As measured, TaGaO4 (P2/c) has a band gap of 4.61 eV (powder, diffuse reflectance). wolframite-type TaGaO₄ (P2/c, no. 13) was studied in HSE06, where its calculated band gap Eg equals 5.17 eV.
the lanthanum copper selenide LaCuSe₂ (P2/m, no. 10) was studied in HSE06, where its calculated band gap Eg equals 1.83 eV.
Within HSE06, the manganese tantalum sulfide MnTaS₄ (P2/m, no. 10) is found to have a calculated band gap Eg of 0.00 eV.
CrBiBO₅ (C2/c, no. 15) was studied in HSE06, where its calculated band gap Eg equals 0.55 eV.
Within r2SCAN, the titanium molybdenum boride TiMoB (Cmcm, no. 63) is found to have a calculated band gap Eg of 0.00 eV.
the magnesium rhodium oxide MgRh₂O₄ (Pnma, no. 62) was studied in HSE06, where its calculated band gap Eg equals 3.00 eV.
Within HSE06, the magnesium tantalum rhodium antimonide MgTa₂Rh₃Sb₃ (Cc, no. 9) is found to have a calculated band gap Eg of 1.54 eV.
Within r2SCAN, La2Ru3RhSi4 (P-4m2) is found to have a calculated band gap Eg of 0.00 eV.